Task: estimate the r2SCAN+U result for MoPO4 (space group No. 63).
Answer: bulk over shear modulus 1.99, longitudinal sound speed 6.61 km/s, transverse sound speed 3.63 km/s, mean sound speed 4.04 km/s, Debye temperature 528 K and minimum lattice thermal conductivity 1.5 W/(m K)

Q: What does r2SCAN meta-GGA give for Sr2HfGeO6 (space group No. 123)?
A: The bulk over shear modulus is 1.52, the longitudinal sound speed is 6.95 km/s, the transverse sound speed is 4.12 km/s, the mean sound speed is 4.56 km/s, the Debye temperature is 584 K and the minimum lattice thermal conductivity is 1.6 W/(m K).

Q: What does r2SCAN+U give for Cu3MnV4O14 (space group No. 1)?
A: The bulk over shear modulus is 2.27, the longitudinal sound speed is 5.26 km/s, the transverse sound speed is 2.77 km/s, the mean sound speed is 3.10 km/s, the Debye temperature is 387 K and the minimum lattice thermal conductivity is 1.1 W/(m K).

Task: estimate the r2SCAN+U result for Mg8Mn3O11 (space group No. 166).
Answer: bulk over shear modulus 1.49, longitudinal sound speed 8.67 km/s, transverse sound speed 5.16 km/s, mean sound speed 5.71 km/s, Debye temperature 796 K and minimum lattice thermal conductivity 2.3 W/(m K)

Task: estimate the r2SCAN+rVV10 result for Y6GaAs2 (space group No. 189) (remark: metallic, and in good metals electrons carry most of the heat).
Answer: bulk over shear modulus 1.73, longitudinal sound speed 4.72 km/s, transverse sound speed 2.69 km/s, mean sound speed 2.99 km/s, Debye temperature 304 K and minimum lattice thermal conductivity 0.65 W/(m K)

Q: What does r2SCAN meta-GGA give for NdMg2Ag (space group No. 225) (remark: metallic, and in good metals electrons carry most of the heat)?
A: The bulk over shear modulus is 2.43, the longitudinal sound speed is 3.74 km/s, the transverse sound speed is 1.93 km/s, the mean sound speed is 2.16 km/s, the Debye temperature is 227 K and the minimum lattice thermal conductivity is 0.53 W/(m K).

Q: What does r2SCAN meta-GGA give for MgNbPt6 (space group No. 123) (remark: metallic, and in good metals electrons carry most of the heat)?
A: The bulk over shear modulus is 2.31, the longitudinal sound speed is 4.61 km/s, the transverse sound speed is 2.42 km/s, the mean sound speed is 2.70 km/s, the Debye temperature is 324 K and the minimum lattice thermal conductivity is 0.85 W/(m K).

Q: What does r2SCAN meta-GGA give for TiMnRh4Zn2 (space group No. 123) (remark: metallic, and in good metals electrons carry most of the heat)?
A: The bulk over shear modulus is 2.37, the longitudinal sound speed is 5.62 km/s, the transverse sound speed is 2.92 km/s, the mean sound speed is 3.27 km/s, the Debye temperature is 407 K and the minimum lattice thermal conductivity is 1.1 W/(m K).

Task: estimate the r2SCAN meta-GGA result for Ag3In2(PO4)3 (space group No. 15).
Answer: bulk over shear modulus 2.66, longitudinal sound speed 5.13 km/s, transverse sound speed 2.57 km/s, mean sound speed 2.88 km/s, Debye temperature 371 K and minimum lattice thermal conductivity 1.1 W/(m K)

Q: What does r2SCAN meta-GGA give for YNiSiC (space group No. 129) (remark: metallic, and in good metals electrons carry most of the heat)?
A: The bulk over shear modulus is 2.06, the longitudinal sound speed is 6.67 km/s, the transverse sound speed is 3.62 km/s, the mean sound speed is 4.04 km/s, the Debye temperature is 494 K and the minimum lattice thermal conductivity is 1.3 W/(m K).

Q: What does r2SCAN meta-GGA give for Fe2PtGa (space group F-43m) (remark: metallic, and in good metals electrons carry most of the heat)?
A: The bulk over shear modulus is 3.18, the longitudinal sound speed is 4.71 km/s, the transverse sound speed is 2.22 km/s, the mean sound speed is 2.49 km/s, the Debye temperature is 314 K and the minimum lattice thermal conductivity is 0.91 W/(m K).

Experiment gives Ca(OH)2 (P-3m1) a longitudinal speed of sound of 5.15 km/s (single crystal, Brillouin scattering) and a transverse speed of sound of 3.05 km/s (single crystal, Brillouin scattering).
Q: What does r2SCAN meta-GGA give for Ca(OH)2 (space group No. 14)?
A: The bulk over shear modulus is 1.58, the longitudinal sound speed is 6.33 km/s, the transverse sound speed is 3.71 km/s, the mean sound speed is 4.11 km/s, the Debye temperature is 579 K and the minimum lattice thermal conductivity is 1.7 W/(m K).

Task: estimate the r2SCAN+rVV10 result for MnAsTe4 (space group No. 10) (remark: metallic, and in good metals electrons carry most of the heat).
Answer: bulk over shear modulus 2.95, longitudinal sound speed 2.71 km/s, transverse sound speed 1.31 km/s, mean sound speed 1.47 km/s, Debye temperature 145 K and minimum lattice thermal conductivity 0.32 W/(m K)

Q: What does r2SCAN meta-GGA give for Ba2InSbO6 (space group Fm-3m)?
A: The bulk over shear modulus is 1.66, the longitudinal sound speed is 6.17 km/s, the transverse sound speed is 3.57 km/s, the mean sound speed is 3.96 km/s, the Debye temperature is 486 K and the minimum lattice thermal conductivity is 1.3 W/(m K).

Q: What does r2SCAN meta-GGA give for Sr3Pd2 (space group R-3) (remark: metallic, and in good metals electrons carry most of the heat)?
A: The bulk over shear modulus is 1.92, the longitudinal sound speed is 3.18 km/s, the transverse sound speed is 1.77 km/s, the mean sound speed is 1.97 km/s, the Debye temperature is 186 K and the minimum lattice thermal conductivity is 0.38 W/(m K).

Task: estimate the r2SCAN meta-GGA result for BaB4O7 (space group Pnma).
Answer: bulk over shear modulus 1.37, longitudinal sound speed 8.69 km/s, transverse sound speed 5.28 km/s, mean sound speed 5.84 km/s, Debye temperature 839 K and minimum lattice thermal conductivity 2.5 W/(m K)

Task: estimate the r2SCAN+rVV10 result for α-Ti(HPO4)2·H2O.
Answer: bulk over shear modulus 0.93, longitudinal sound speed 5.37 km/s, transverse sound speed 3.57 km/s, mean sound speed 3.90 km/s, Debye temperature 542 K and minimum lattice thermal conductivity 1.5 W/(m K)

Task: estimate the r2SCAN meta-GGA result for Pd3AuSb6Te2 (space group R-3) (remark: metallic, and in good metals electrons carry most of the heat).
Answer: bulk over shear modulus 2.45, longitudinal sound speed 3.96 km/s, transverse sound speed 2.04 km/s, mean sound speed 2.28 km/s, Debye temperature 235 K and minimum lattice thermal conductivity 0.54 W/(m K)

Task: estimate the r2SCAN meta-GGA result for Er2Ti3Si4 (space group No. 92) (remark: metallic, and in good metals electrons carry most of the heat).
Answer: bulk over shear modulus 1.40, longitudinal sound speed 6.19 km/s, transverse sound speed 3.74 km/s, mean sound speed 4.14 km/s, Debye temperature 474 K and minimum lattice thermal conductivity 1.1 W/(m K)

Task: estimate the r2SCAN meta-GGA result for Ta2WMo2Si3 (space group Ibam) (remark: metallic, and in good metals electrons carry most of the heat).
Answer: bulk over shear modulus 1.85, longitudinal sound speed 6.11 km/s, transverse sound speed 3.42 km/s, mean sound speed 3.81 km/s, Debye temperature 461 K and minimum lattice thermal conductivity 1.2 W/(m K)

Q: What does r2SCAN meta-GGA give for Sc6Ru7Al16 (space group No. 225) (remark: metallic, and in good metals electrons carry most of the heat)?
A: The bulk over shear modulus is 1.83, the longitudinal sound speed is 6.95 km/s, the transverse sound speed is 3.90 km/s, the mean sound speed is 4.35 km/s, the Debye temperature is 512 K and the minimum lattice thermal conductivity is 1.3 W/(m K).

Q: What does r2SCAN+rVV10 give for Mg2HgZn2Se5 (space group No. 119)?
A: The bulk over shear modulus is 2.93, the longitudinal sound speed is 4.03 km/s, the transverse sound speed is 1.95 km/s, the mean sound speed is 2.20 km/s, the Debye temperature is 223 K and the minimum lattice thermal conductivity is 0.52 W/(m K).

Q: What does r2SCAN+rVV10 give for YbBr2 (space group Pbca)?
A: The bulk over shear modulus is 1.99, the longitudinal sound speed is 2.94 km/s, the transverse sound speed is 1.61 km/s, the mean sound speed is 1.80 km/s, the Debye temperature is 175 K and the minimum lattice thermal conductivity is 0.37 W/(m K).

Task: estimate the r2SCAN meta-GGA result for La2MgIr4Ga3 (space group No. 115) (remark: metallic, and in good metals electrons carry most of the heat).
Answer: bulk over shear modulus 3.50, longitudinal sound speed 4.05 km/s, transverse sound speed 1.84 km/s, mean sound speed 2.08 km/s, Debye temperature 231 K and minimum lattice thermal conductivity 0.60 W/(m K)

Q: What does r2SCAN meta-GGA give for LaPtInGa2 (space group No. 129) (remark: metallic, and in good metals electrons carry most of the heat)?
A: The bulk over shear modulus is 2.69, the longitudinal sound speed is 3.85 km/s, the transverse sound speed is 1.92 km/s, the mean sound speed is 2.15 km/s, the Debye temperature is 230 K and the minimum lattice thermal conductivity is 0.55 W/(m K).

Q: What does r2SCAN meta-GGA give for Cs2NaTlF6 (space group No. 225)?
A: The bulk over shear modulus is 1.87, the longitudinal sound speed is 3.49 km/s, the transverse sound speed is 1.95 km/s, the mean sound speed is 2.17 km/s, the Debye temperature is 246 K and the minimum lattice thermal conductivity is 0.59 W/(m K).

Q: What does r2SCAN meta-GGA give for MgZn2MoN4 (space group No. 121)?
A: The bulk over shear modulus is 2.31, the longitudinal sound speed is 6.76 km/s, the transverse sound speed is 3.54 km/s, the mean sound speed is 3.96 km/s, the Debye temperature is 511 K and the minimum lattice thermal conductivity is 1.4 W/(m K).

Q: What does r2SCAN meta-GGA give for CaP2O6 (space group No. 9)?
A: The bulk over shear modulus is 2.01, the longitudinal sound speed is 6.03 km/s, the transverse sound speed is 3.30 km/s, the mean sound speed is 3.68 km/s, the Debye temperature is 468 K and the minimum lattice thermal conductivity is 1.3 W/(m K).

Task: estimate the r2SCAN meta-GGA result for La4Co3C5 (space group No. 12) (remark: metallic, and in good metals electrons carry most of the heat).
Answer: bulk over shear modulus 2.99, longitudinal sound speed 4.54 km/s, transverse sound speed 2.18 km/s, mean sound speed 2.46 km/s, Debye temperature 284 K and minimum lattice thermal conductivity 0.75 W/(m K)

Q: What does r2SCAN meta-GGA give for TaCu4Zn5 (space group P4/mmm) (remark: metallic, and in good metals electrons carry most of the heat)?
A: The bulk over shear modulus is 2.35, the longitudinal sound speed is 4.82 km/s, the transverse sound speed is 2.51 km/s, the mean sound speed is 2.81 km/s, the Debye temperature is 355 K and the minimum lattice thermal conductivity is 0.99 W/(m K).

Task: estimate the r2SCAN meta-GGA result for VFePt2 (space group No. 59) (remark: metallic, and in good metals electrons carry most of the heat).
Answer: bulk over shear modulus 2.04, longitudinal sound speed 4.84 km/s, transverse sound speed 2.64 km/s, mean sound speed 2.94 km/s, Debye temperature 363 K and minimum lattice thermal conductivity 0.97 W/(m K)

Q: What does r2SCAN+rVV10 give for β-LiAlH4?
A: The bulk over shear modulus is 1.50, the longitudinal sound speed is 6.42 km/s, the transverse sound speed is 3.81 km/s, the mean sound speed is 4.22 km/s, the Debye temperature is 609 K and the minimum lattice thermal conductivity is 1.8 W/(m K).